First-principles data

We ran PW91 on a sheet of BiSb3Se6 (remark: doubtful) and found that its hole mass (harmonic mean over directions) is 1.154 m_e.
We ran HSE06@PBE on Sn2S3Se (Cm) (under 6 GPa) and found that its calculated band gap is 1.25 eV.
We ran BLYP on B6AlSb7 (R3) (remark: doubtful: it includes the strain energy of another functional's geometry) and found that its energy of formation is 0.37 eV/atom.
When barium ferroniobate (P4/mmm) is calculated with revTPSS (remark: not the ground state), the density of states within about 0.2 eV of the Fermi level is 0.232 states/eV per atom, the spin polarisation near the Fermi level is -42.79 % and the largest spin moment on one atom is 3.596 μB.
We ran PBE on rutile GeO2 (P42/mnm) and found that its calculated smallest direct gap is 1.129 eV. When GeO2 (P42/mnm) is measured, the band gap is 4.6 eV (rutile).
We ran PBE+D4 on wurtzite boron nitride (remark: without LO-TO splitting) and found that its top optical phonon is 1121 cm-1. Experiment gives BN (hexagonal layered (h-BN), P63/mmc) a highest zone-centre phonon of 1365 cm⁻¹ (powder, Raman spectroscopy).
We ran r2SCAN on WPBr (P-6m2) (remark: doubtful: it includes the strain energy of another functional's geometry) and found that its energy of formation is 0.21 eV/atom.
When GaAl3 (C2/m) (under biaxial strain of -3% in the (001) plane) is calculated with PBE, the volume is 16.9 Å³/atom.